First-principles data

CdAg in P4/nmm, on the lattice of AuAg / r²SCAN / in-plane ρ_0 × λ (⊥ c) 8.453 10⁻¹⁶ Ω m² / ρλ product along [001] 9.341 10⁻¹⁶ Ω m²
In3YSb2Se6 in Cm / GGA-PBEsol / lowest ω_opt(Γ) (< 0 if imaginary) 41.74 cm-1
Ag3Al2GaSe6 in P31m / GGA-PBEsol / conduction-band effective mass 0.07 m_0
anhydrous copper nitroprusside (FeCuC5N6O) / HSE / lowest ω_opt(Γ) (< 0 if imaginary) 33.90 cm-1
In3Ga2P3As2 in Imm2, +2% biaxial strain in the (001) plane / DFT-LDA / energy relative to the unstrained structure 5.761 meV atom⁻¹ / avg. in-plane stress (+ = tension) 1.872 GPa
BeZnS2 in Pmn21 / SG4 / conduction-band effective mass 0.39 m_0
La6Tl4AlGa in C2/m / HSE / calculated band gap 0.00 eV
SO2 in P21, at 1.5 GPa / vdW-DF-C09 (remark: without LO-TO splitting) / ω_max(Γ) 1166 cm-1 [lab value: SO2 (Aea2) at ambient pressure: highest zone-centre phonon 1322 cm⁻¹ (infrared absorption)]
CsScGeBr6 in P312, +3% shear, axes [11-20] and [0001] / AM05 / calculated band gap 2.74 eV
W5Mo4 in I4/mmm, -3% biaxial strain in the (100) plane, other dimensions held / PET-OMAD-S (machine-learned potential) (remark: without LO-TO splitting) / ω_max(Γ) 279 cm-1
Cd2ZnSTe2 in I-4m2 / GGA-PBEsol (remark: without LO-TO splitting) / ω_max(Γ) 244 cm-1
Mg2SiO4 in I-42d, at 1.5 GPa / TASK / calculated band gap 7.51 eV [lab value: Mg2SiO4 (forsterite, Pnma) at ambient pressure: optical gap 7.5 eV (single crystal, onset of absorption, possibly excitonic, band gap may be higher, optical transmission)]